Calculated properties

Formula; Symmetry; System; Method; Cell volume per atom [Å³ per atom]; experiment
Cu4 In1 O8 Zn2; I4/mmm; -; r²SCAN; 13; -
O5 Sb1 V1; C2/c; -; r2SCAN+U; 14; -
Hf7Au6Al2N5; Cm; -; r²SCAN; 15; -
As2 Ni1 Pr1; P21/m; -; r²SCAN; 20; -
Ba3 Ge1 O1; R-3; -; r²SCAN; 34; -
Mg4 Zr5; P63mc; -; r²SCAN; 23; -
Mg9Sb2Te6; P-3m1; -; r2SCAN+rVV10; 26; -
Ga12O17; P-1; -; r²SCAN; 11; -
Cd11Zn4InNTe15; Cm; no spin; HSEsol; 31; -
Ir3 Os3 Re1; R3m; -; r²SCAN; 14; -
Si2Sb2H7; P-1; -; r²SCAN; 19; -
Co3PtN; P63/mmc; -; r²SCAN; 11; -
NbPt7B; P4/mcc; -; LDA; 14; -
Ag1 Bi2 Te4; R-3m; -; r²SCAN; 32; -
Ba1 O8 Ru1 S2; C2/m; -; HSE06; 14; -
Ba1 O3 Zr1; Imma; -; r²SCAN; 15; Ba1 O3 Zr1 (Pm-3m): volume 14.73 Å³/atom (diffraction)
Hf1 N2 Sb2 Zr2; R-3m; -; r²SCAN; 18; -
Pd1 Sn2; P4/mbm; -; r²SCAN; 22; Pd1 Sn2 (I41/acd): volume 21.37 Å³/atom (diffraction)
Al6 Bi2 C9 Hf4 Na1 Zr2; P-3m1; -; r²SCAN; 14; -
Ag1 As1 Br5 Ca2 La1; P-3m1; -; r2SCAN+rVV10; 31; -
Mg1 N2 Th1; R-3m; -; r²SCAN; 15; -
CeCmO4; P4/mmm; -; r²SCAN; 13; -
RaHf3V8O24; P-1; -; r2SCAN+U; 14; -
Ni1 Sc1 Si2 Ti1; C2/m; -; r²SCAN; 15; -
Al31 Bi1 Sn16 Te16; P2; -; HSEsol; 30; -
CuNb4Se8; C2/m; -; r2SCAN+rVV10; 21; -
enstatite (MgSiO3); -; -; r²SCAN; 10; volume 10.39 Å³/atom (diffraction)
Ag6 Al2 Mg1; Immm; -; r²SCAN; 17; -
Mg5 Nb4 O15; P-3; -; r²SCAN; 11; -
2H-SnS2; P-3m1; -; r2SCAN+rVV10; 23; -
monoclinic BaCO3; -; -; r²SCAN; 16; BaCO3 (Pnma): volume 15.19 Å³/atom (diffraction)
Bi2 O1 Se2; P4/nmm; -; r2SCAN+D4; 24; -